Simulation summary

Formula; Symmetry; Case; Method; Remark; Result; experimental value
PdSr2; I4/mmm, No. 139; -; r2SCAN meta-GGA; -; bulk resistivity at room temperature 19.7 uOhm cm; -
MgAgGaTe3; Cm; -; rSCAN; -; electron band mass 0.12 m_e; -
GaZr2Sb3; P-4m2, No. 115; -; HSE06 hybrid DFT; -; bulk modulus B0 100 GPa; -
Y3Ru2Ni; P4/mmm; +2% biaxial strain in the (110) plane; SevenNet-0 (machine-learned potential); -; "E(ε) − E(0) 4.597 meV/atom; average in-plane stress (tensile positive) 1.828 GPa"; -
PbAl2S4; I422; -; SG4; without LO-TO splitting; highest-frequency Γ mode without LO–TO splitting 499 cm-1; -
RuIr4; R-3m; -; r2SCAN meta-GGA; -; "unit-cell parameter a 2.707 angstrom; cell length c 33.26 angstrom; mass density 20.54 g cm⁻³; ⟨dNN⟩ 2.693 angstrom"; -
Al2Se2S; Cm, No. 8; -; r²SCAN+D4; doubtful; directional harmonic mean hole mass ⟨1/mh*⟩⁻¹ 1.171 m_e; -
TiYGe; P4/nmm, No. 129; -; HSE06 hybrid DFT; -; average volume per atom 20.9 A^3/atom; volume = 20.85 Å³/atom (diffraction)